Computed values

In experiments on unstrained CaO (Fm-3m), the volume is 13.91 Å³/atom (diffraction). With N12, we obtain for rock-salt CaO (Fm-3m) (-0.8% biaxial strain in the (111) plane) a cell volume per atom of 13.3 Å³ per atom. Calculations on CdNbBr4 (C2/m, no. 12) with vdW-DF3-opt1 yield a cell volume per atom of 27.3 Å³ per atom. Calculations on Ga4PAsSb2 (Pmm2, no. 25) (-0.75% [010] uniaxial strain) with r2SCAN (remark: without LO-TO splitting) yield a highest-frequency Γ mode without LO–TO splitting of 331 cm⁻¹. With PBEsol, we obtain for Al2InN3 (Cmc21, no. 36) (remark: without LO-TO splitting) a highest-frequency Γ mode without LO–TO splitting of 709 cm⁻¹. Calculations on Mn2HgCd3Te6 (P3m1, no. 156) with r2SCAN (remark: not the ground state) yield an electron band mass of 0.07 m_e. Calculations on CsLiHgS2 (I-4m2) with rSCAN yield a cell volume per atom of 26.1 Å³ per atom. With PBEsol, we obtain for CoLaH6 (R-3m, no. 166) (biaxial ε_∥ = -1%, (0001) plane) (remark: without LO-TO splitting) a highest-frequency Γ mode without LO–TO splitting of 1932 cm⁻¹. Calculations on AuTe2S (Cm, no. 8) with HSE06 yield a cell volume per atom of 27.8 Å³ per atom. With PBEsol+D3, we obtain for TlBa2KI6 (R3, no. 146) (remark: doubtful) an electron band mass of 1.17 m_e. With HSE06, we obtain for Li2AgPSe2S2 (Fmm2) a calculated energy band gap of 2.77 eV. Calculations on Bi2Se2IBr (Pm, no. 6) with rVV10 yield a cell volume per atom of 34.3 Å³ per atom. With r2SCAN, we obtain for Zn3HgBe2O6 (P3m1, no. 156) a cell volume per atom of 10.7 Å³ per atom.